First-principles data

CrB [Cmcm] | PET-OMAD-S (machine-learned potential) | V/N: 8.1 A^3/atom; vs lab value: volume = 8.55 Å³/atom (diffraction)